* SiO2 (silica) (Ima2, orthorhombic), under uniaxial strain of +1.5% in the [100] direction, other dimensions fixed: HSE06@PBE theoretical band gap 7.43 eV; vs lab value: unstrained SiO2 (amorphous, fused silica): band gap = 9.0 eV (298 K)
* Ni4GeSi3 (Pm, monoclinic), biaxial ε∥ = +3%, (001) plane: PBEsol DOS within ~0.2 eV of EF 0.278 states/eV per atom
* MoNbS4, two-dimensional crystal: GFN1-xTB (tight binding) DOS within ~0.2 eV of EF 0.849 states/eV per atom
* AlBP2, two-dimensional crystal: PBE0@PBE ionisation energy 5.98 eV
* Mn2FeNbO6 (R3): PBEsol (remark: not the ground state) lattice parameter along the a axis 5.042 Å, unit cell dimension c 14.10 Å, volumetric mass density 5.689 g/cm³, mean nearest-neighbour distance 1.971 Å
* CdHf2 (I4/mmm, tetragonal): PET-OMAD-S (machine-learned potential) heat of formation -0.11 eV/atom
* hexagonal close-packed ruthenium: PET-OMAD-S (machine-learned potential) lowest optical phonon frequency at Γ (imaginary shown as negative) 207.0 cm-1
* TlSe-type thallium indium disulfide (I4/mcm, tetragonal): revTPSS theoretical smallest direct gap 0.944 eV; vs lab value: TlInS2 (monoclinic layered, C2/c): smallest direct gap = 2.28 eV (300 K, optical measurements)
* TlCr2V2O10 (C2/m, monoclinic): r²SCAN total magnetic moment per atom 0.20 μB/atom
* VPdGeSi (Pm, monoclinic): PBEsol cell volume per atom 14.5 Å³/atom
* NaLaAl2As2 (Pm): PBE cell volume per atom 24.8 Å³/atom
* NbTiO4 (Cmmm, orthorhombic), uniaxial [001] strain of +2%: PBE lattice parameter along the a axis 6.649 Å, length of lattice vector b 6.767 Å, unit cell dimension c 3.047 Å, volumetric mass density 4.960 g/cm³, mean nearest-neighbour distance 2.012 Å, shortest O nearest-neighbour distance 2.003 Å
* InGaN2 (P3m1): PBEsol cell volume per atom 13.4 Å³/atom
* TaNbO5 (Pmn21), +1% uniaxial strain along [001]: HSE06@PBE theoretical smallest direct gap 4.777 eV
* V4InAuSe8 (F-43m, cubic): PBEsol total magnetic moment per atom 0.56 μB/atom
* Zn2CdMgSe4 (P3m1, trigonal): SevenNet-l3i5 (machine-learned potential) lowest optical phonon frequency at Γ (imaginary shown as negative) 32.02 cm-1